Computed values

SrTaNO2 in I4cm, neutral N vacancy, 40-atom cell
functional: r2SCAN meta-GGA
largest atomic shift in the host crystal: 0.402 angstrom

tetragonal MgBa₂S₂I₂ in I4/mmm
functional: HSE06 hybrid DFT
calculated largest gap near E_F: 3.310 eV
calculated E_gap (HOMO-LUMO): 3.310 eV

monoclinic AgPdS₄ in P2/c
functional: vdW-DF-cx
near-Fermi-level density of states (DOS, window half-width ≈ 0.4 eV): 0.516 states/eV per atom

triclinic ordered Zr₀.₅Ti₁.₅Ta₃Si₄ in P1
functional: r2SCAN meta-GGA
calculated band gap E_g: 0.00 eV

cation-ordered rock salt NbLi₃O₄, substitutional hafnium on the niobium site, substitution level 1/4
functional: r2SCAN meta-GGA
lattice parameter a: 8.434 angstrom
average bond length at the dopant site (3 nearest neighbors): 1.994 angstrom
relative variation of the volume per atom: 1.361 %

Hf6C5 in R-3m, Ti substituting for Hf (site 2 of 3), 1 in 18
functional: r2SCAN meta-GGA
near-Fermi-level density of states (DOS, window half-width ≈ 0.4 eV): 0.371 states/eV per atom

monoclinic Al₂Pt₇Ca₃ in C2/m, neutral calcium vacancy defect (16-fold site), 36 atoms per supercell
functional: BLYP
remark: doubtful: a label or description may not fit the structure that was computed
near-Fermi-level density of states (DOS, window half-width ≈ 0.4 eV): 0.433 states/eV per atom

BaCaAs2 in P-6m2
functional: MACE-MPA-0 (machine-learned potential)
polycrystalline shear modulus in the Voigt-Reuss-Hill approximation: 20.74 GPa
Hill-averaged Young's modulus: 52.08 GPa
second-order elastic constant C11: 62.69 GPa
second-order elastic constant C12: 30.40 GPa
second-order elastic constant C13: 14.91 GPa
second-order elastic constant C33: 73.70 GPa

trigonal VHf₂N₃ in P3̄m1, neutral vanadium vacancy defect, 24 atoms per supercell, pure elements as reference
functional: r2SCAN meta-GGA
remark: doubtful
E_f: -0.12 eV

(110)-oriented monoclinic Ag₃Au₂Pd₂ surface in C2/m, 3.7 Å thick film
functional: DFT-LDA
WF: 5.10 eV

cubic Laves phase Cr₂Nb, substitutional lead on the chromium site, substitution level 1/16
functional: r2SCAN meta-GGA
substitutional energy: 1.52 eV

K2AuAgO4 in Amm2
functional: HSEsol
calculated minimum direct energy gap: 2.827 eV

Ba3In2Ge4 in C2/m, (110) surface, 8.4 Å film
functional: PBEsol+D3
CBM depth below vacuum: 2.74 eV

orthorhombic ordered Sn₀.₁₂₅Ge₀.₆₂₅Si₀.₂₅ in Pmm2, substitutional indium on the tin site, substitution level 1/4
functional: HSE06 hybrid DFT
calculated largest gap near E_F: 0.263 eV
calculated E_gap (HOMO-LUMO): 0.000 eV

rhombohedral Ga₂Zn₂Ca₂Sr in R3̄m
functional: DFT (PBEsol)
second-order elastic constant C33: 33.21 GPa
second-order elastic constant C44: 27.69 GPa
VRH Poisson's ratio: 0.199
polycrystalline P-wave velocity: 4.082 km s⁻¹
polycrystalline transverse sound velocity: 2.502 km s⁻¹
Debye characteristic temperature from elastic data: 281.9 K

monoclinic WTaS₃Se in Cm, free-standing 2D crystal, thickness of 2 layers
functional: rMS-RPBEl
remark: doubtful
WF: 5.75 eV

hexagonal GeS in P6₃mc, free-standing 2D crystal, thickness 1 layer
functional: rVV10
remark: doubtful
CBM depth below vacuum: 4.23 eV
measured: GeS (Pnma): electron affinity = 4.11 eV (photoemission ionisation energy minus band gap)

(010)-oriented monoclinic MnMg₁₃ surface in C2/m, 8.7 Å thick film
functional: DFT (PBEsol)
remark: not the ground state
net magnetic moment μ: 0.22 μB per atom

(100)-oriented tetragonal GaAuMg₂Sr surface in I4mm, 4.4 Å thick film
functional: DFT (PBEsol)
near-Fermi-level density of states (DOS, window half-width ≈ 0.2 eV): 0.639 states/eV per atom

cubic Fe₁₁Si₅ in Pm3̄m, substitutional lithium on the iron site (next to 8 Fe), substitution level 1/22
functional: r2SCAN meta-GGA
near-Fermi-level density of states (DOS, window half-width ≈ 0.4 eV): 0.686 states/eV per atom
spin polarisation of the electronic states near the Fermi level: 15.92 %
net μ_spin per cell: 19.98 μ_B
maximum local spin moment: 2.809 μ_B

orthorhombic ordered Ta₀.₅Nb₀.₅W₃ in Pmmm
functional: DFT (PBEsol)
near-Fermi-level density of states (DOS, window half-width ≈ 0.4 eV): 0.438 states/eV per atom

V3Mo2Ru in P4/mmm, (110) surface, 6.4 Å film
functional: MS0
WF: 4.73 eV

monoclinic PtCuSr₃O₆ in C2/c, substitutional indium on the platinum site, substitution level 1/4
functional: r2SCAN meta-GGA
remark: not the ground state
calculated largest gap near E_F: 1.232 eV
calculated E_gap (HOMO-LUMO): 0.000 eV

tetragonal AgAu₂ in I4/mmm, substitutional platinum on the silver site, substitution level 1/9
functional: HSE06 hybrid DFT
remark: doubtful
substitutional energy: -0.10 eV

(110)-oriented tetragonal ordered TaW₀.₂Mo₀.₈ surface in P4/mmm, 9.0 Å thick film
functional: DFT-LDA
remark: doubtful: it includes the strain energy of another functional's geometry
surface formation energy: 3.29 J m-2

rhombohedral RhScSr₃O₆ in R3̄c, substitutional indium on the strontium site, substitution level 1/12
functional: HSE06 hybrid DFT
calculated largest gap near E_F: 1.608 eV
calculated E_gap (HOMO-LUMO): 1.026 eV
net μ_spin per cell: 1 μ_B
maximum local spin moment: 0.231 μ_B

rhombohedral AuBa₂P in R3̄m, neutral phosphorus vacancy defect, 28 atoms per supercell
functional: DFT (PBEsol)
maximum local spin moment: 0.018 μ_B

In2Ga2Se3Te in Pm
functional: HSE06+D3
calculated minimum direct energy gap: 1.136 eV

rhombohedral Ni₉Y₂La in R3̄m
functional: MACE-MPA-0 (machine-learned potential)
ΔE_f: -0.37 eV/atom

monoclinic Zr₃Hf₄N₈ in C2/m, neutral boron interstitial, 30 atoms per supercell
functional: HSE06 hybrid DFT
near-Fermi-level density of states (DOS, window half-width ≈ 0.4 eV): 0.203 states/eV per atom

orthorhombic ordered Cd₀.₅Zn₁.₅SiO₄ in Imm2, substitutional germanium on the silicon site, substitution level 1/4
functional: DFT (PBEsol)
substitutional energy: 2.69 eV

monoclinic Sn₄Si₄CGe₇ in Pm, neutral silicon vacancy defect (site 3 of 4), 32 atoms per supercell, pure elements as reference
functional: HSE06 hybrid DFT
remark: doubtful: it includes the strain energy of another functional's geometry
E_f: 1.66 eV